Calculated properties

* BaSiO3 in P2_12_12_1, no. 19: r2SCAN a-axis lattice constant 4.587 Å, lattice constant b 5.617 Å, unit-cell edge length c 12.48 Å, mass density 4.410 g/cm3, ⟨d_NN⟩ 1.820 Å, minimum first-shell distance around Ba 2.625 Å; vs experiment: a = 4.58, b = 5.611, c = 12.431 Å (XRD, on the paper's own axes), density = 4.4 g/cm³ (given as specific gravity)
* CsRbK2Sr4Bi4 in I4mm, no. 107: r2SCAN a-axis lattice constant 8.116 Å, unit-cell edge length c 17.43 Å, mass density 4.289 g/cm3, ⟨d_NN⟩ 3.474 Å, minimum first-shell distance around K 3.638 Å, largest K–ligand distance in the first coordination shell 3.638 Å
* Ni5GeSi in P4/mmm, no. 123, +1% biaxial strain in the (110) plane: r2SCAN a-axis lattice constant 3.623 Å, unit-cell edge length c 6.196 Å, mass density 8.050 g/cm3, ⟨d_NN⟩ 2.338 Å, minimum first-shell distance around Ni 2.271 Å, largest Ni–ligand distance in the first coordination shell 2.741 Å
* W2Si3Ge in Amm2, no. 38, +1.2% uniaxial strain along [100]: r2SCAN a-axis lattice constant 4.640 Å, lattice constant b 4.579 Å, unit-cell edge length c 7.881 Å, mass density 10.40 g/cm3, ⟨d_NN⟩ 2.600 Å, minimum first-shell distance around Ge 2.608 Å
* BaCaTi2O6 in Amm2, -3% biaxial strain in the (010) plane: r2SCAN a-axis lattice constant 7.584 Å, lattice constant b 5.673 Å, unit-cell edge length c 5.448 Å, mass density 5.230 g/cm3, ⟨d_NN⟩ 2.022 Å, minimum first-shell distance around Ca 2.483 Å
* W3MoO12 in Pmmm, no. 47, +0.8% biaxial strain in the (010) plane: r2SCAN a-axis lattice constant 3.835 Å, lattice constant b 5.347 Å, unit-cell edge length c 10.85 Å, mass density 6.268 g/cm3, ⟨d_NN⟩ 1.906 Å, minimum first-shell distance around W 1.905 Å
* UWB4 in Cmmm, no. 65, +2% biaxial strain in the (001) plane: PBEsol a-axis lattice constant 7.460 Å, lattice constant b 9.513 Å, unit-cell edge length c 3.532 Å, mass density 12.32 g/cm3, ⟨d_NN⟩ 2.000 Å, minimum first-shell distance around U 2.653 Å
* VPt3 in Pm-3m, at 1.5 GPa: PBEsol a-axis lattice constant 3.861 Å, mass density 18.35 g/cm3, ⟨d_NN⟩ 2.730 Å, minimum first-shell distance around V 2.730 Å, largest V–ligand distance in the first coordination shell 2.730 Å, volume change -0.537 %; vs experiment: VPt3 (Pm-3m) at ambient pressure: a = 3.87 Å (diffraction)
* UCoGa5 in P4/mmm, no. 123: r2SCAN a-axis lattice constant 4.202 Å, unit-cell edge length c 6.628 Å, mass density 9.160 g/cm3, ⟨d_NN⟩ 2.592 Å, minimum first-shell distance around Co 2.458 Å, largest Co–ligand distance in the first coordination shell 2.458 Å; vs experiment: a = 4.236, c = 6.728 Å (HoCoGa5 type, diffraction), density = 8.88 g/cm³ (HoGa5Co type, single crystal, X-ray density, X-ray diffraction)
* W3Mo3Pt2 in P-4m2, +2.4% biaxial strain in the (001) plane: r2SCAN a-axis lattice constant 4.064 Å, unit-cell edge length c 7.651 Å, mass density 16.16 g/cm3, ⟨d_NN⟩ 2.790 Å, minimum first-shell distance around Mo 2.789 Å, largest Mo–ligand distance in the first coordination shell 2.874 Å
* MgTi2O4 in Fd-3m, -2.4% biaxial strain in the (111) plane: r2SCAN a-axis lattice constant 8.399 Å, mass density 4.133 g/cm3, ⟨d_NN⟩ 1.960 Å, minimum first-shell distance around Ti 2.032 Å, largest Ti–ligand distance in the first coordination shell 2.040 Å, out-of-plane strain normal to (111) 2.478 %; vs experiment: unstrained MgTi2O4 (spinel, Fd-3m): a = 8.474 Å (normal spinel), density = 4.05 g/cm³ (pycnometry)
* cubic perovskite SrSnO3: r2SCAN a-axis lattice constant 4.067 Å, mass density 6.278 g/cm3, ⟨d_NN⟩ 2.202 Å; vs experiment: SrSnO3 (perovskite, Pnma): density = 6.434 g/cm³ (from unit-cell volume)
* wurtzite InSb in P6_3mc, no. 186, -2.4% uniaxial strain along [0001]: r2SCAN a-axis lattice constant 4.648 Å, unit-cell edge length c 7.428 Å, mass density 5.655 g/cm3, ⟨d_NN⟩ 2.814 Å, minimum first-shell distance around In 2.814 Å, largest In–ligand distance in the first coordination shell 2.830 Å; vs experiment: InSb (P63mc): a = 4.571, c = 7.522 Å (nanostructure, X-ray diffraction); unstrained InSb (zincblende, F-43m): density = 5780 kg/m³ (298 K)
* SrMnGa3 in Pm-3m, no. 221: r2SCAN a-axis lattice constant 4.729 Å, mass density 5.521 g/cm3, ⟨d_NN⟩ 2.561 Å
* Nb3V in Cmcm, no. 63, -3% uniaxial strain along [001]: r2SCAN a-axis lattice constant 9.137 Å, lattice constant b 9.305 Å, unit-cell edge length c 3.151 Å, mass density 8.172 g/cm3, ⟨d_NN⟩ 2.745 Å, largest V–ligand distance in the first coordination shell 3.353 Å
* C10H5F5Fe in P2_1/m, no. 11, at 3 GPa: HSE06+D3 a-axis lattice constant 6.435 Å, lattice constant b 9.621 Å, mass density 2.335 g/cm3, ⟨d_NN⟩ 1.240 Å, minimum first-shell distance around H 1.075 Å, largest H–ligand distance in the first coordination shell 1.076 Å; vs experiment: C10H5F5Fe (P21/m): a = 6.632, b = 10.479, c = 7.011 Å (single crystal, 100 K, single-crystal X-ray diffraction, on the paper's own axes)
* Mn2Ge in P6_3/mmc, no. 194: PBEsol a-axis lattice constant 4.115 Å, unit-cell edge length c 4.987 Å, mass density 8.288 g/cm3, ⟨d_NN⟩ 2.415 Å, minimum first-shell distance around Ge 2.376 Å, largest Ge–ligand distance in the first coordination shell 2.683 Å
* YScGaN3 in Imm2, no. 44, at 7.5 GPa: r2SCAN a-axis lattice constant 3.174 Å, lattice constant b 4.629 Å, unit-cell edge length c 9.446 Å, mass density 5.878 g/cm3, ⟨d_NN⟩ 2.179 Å, minimum first-shell distance around Ga 2.109 Å
* Ba3Mg3In2Ga in P-62m, no. 189: r2SCAN a-axis lattice constant 8.176 Å, unit-cell edge length c 5.088 Å, mass density 4.421 g/cm3, ⟨d_NN⟩ 3.264 Å, minimum first-shell distance around Ba 3.427 Å, largest Ba–ligand distance in the first coordination shell 4.245 Å
* MoAu5 in P-62m, no. 189: r2SCAN a-axis lattice constant 4.948 Å, unit-cell edge length c 4.869 Å, mass density 17.38 g/cm3, ⟨d_NN⟩ 2.809 Å, minimum first-shell distance around Au 2.761 Å, largest Au–ligand distance in the first coordination shell 2.957 Å
* CsIn3 in I-4m2, -1.5% uniaxial strain along [001]: HSE06 a-axis lattice constant 7.178 Å, unit-cell edge length c 16.69 Å, mass density 5.530 g/cm3, ⟨d_NN⟩ 3.170 Å, minimum first-shell distance around Cs 3.967 Å, largest Cs–ligand distance in the first coordination shell 4.647 Å; vs experiment: unstrained CsIn3 (I-4m2): a = 7.047, c = 16.803 Å (diffraction)
* TaGeW2Si2 in Amm2, no. 38, at 5 GPa: r2SCAN a-axis lattice constant 3.330 Å, lattice constant b 4.258 Å, unit-cell edge length c 12.42 Å, mass density 12.78 g/cm3, ⟨d_NN⟩ 2.560 Å, minimum first-shell distance around Ge 2.623 Å
* CoNiCl6 in P-31m, +3% uniaxial strain along [0001]: rev-vdW-DF2 a-axis lattice constant 5.862 Å, unit-cell edge length c 5.808 Å, mass density 3.173 g/cm3, ⟨d_NN⟩ 2.252 Å, minimum first-shell distance around Co 2.244 Å, largest Co–ligand distance in the first coordination shell 2.244 Å
* Mg6Te5Se in C2/m, no. 12: HSE06 a-axis lattice constant 7.168 Å, lattice constant b 12.42 Å, unit-cell edge length c 7.160 Å, mass density 4.769 g/cm3, ⟨d_NN⟩ 2.853 Å, conventional-cell β 109.5 degrees